Simulation summary

TiHfSrBaO6 [Pmm2] by DFT (PBE) → volume 13.7 Å³ per atom
V2O2Te [I41md], at p = 15 GPa by DFT (PBEsol) → volume 12.1 Å³ per atom
L21 AlRu2Ta by r2SCAN meta-GGA → volume 14.6 Å³ per atom
alpha-LiAlO2 [R-3m], +0.8% uniaxial strain along [1-100] by vdW-DF-C09 → volume 8.3 Å³ per atom; vs measured: unstrained LiAlO2 (P41212): volume = 10.43 Å³/atom (345 K, diffraction)
AsI3 [R-3], at 4 GPa by SevenNet-0+D3(BJ) (machine-learned potential) → volume 31.4 Å³ per atom; vs measured: AsI3 (R-3) at ambient pressure: volume = 40.19 Å³/atom (diffraction)
Sn7Ge [P-43m], biaxially strained by +0.75% in the (110) plane by DFT-LDA → volume 31.9 Å³ per atom
CsO [Immm], +1% biaxial strain in the (100) plane by DFT (PBEsol) → volume 25.7 Å³ per atom; vs measured: unstrained CsO (Immm): volume = 26.11 Å³/atom (diffraction)
In6PAs5 [P3m1], biaxially strained by +2.4% in the (0001) plane by DFT-LDA → volume 28.1 Å³ per atom
Ge2SbAlTe5 [P3m1], at p = 1.5 GPa by DFT-LDA → volume 26.0 Å³ per atom
Si2CGe [Pmn21], biaxially strained by -0.75% in the (001) plane by PET-OMAD-S (machine-learned potential) → volume 14.5 Å³ per atom
BiFeI [Pmn21] by SevenNet-l3i5 (machine-learned potential) → volume 23.8 Å³ per atom
FeB [Pnma], spins ferromagnetic by DFT (PBEsol) → volume 7.7 Å³ per atom; vs measured: FeB (Pnma): volume = 8.23 Å³/atom (300 K, diffraction)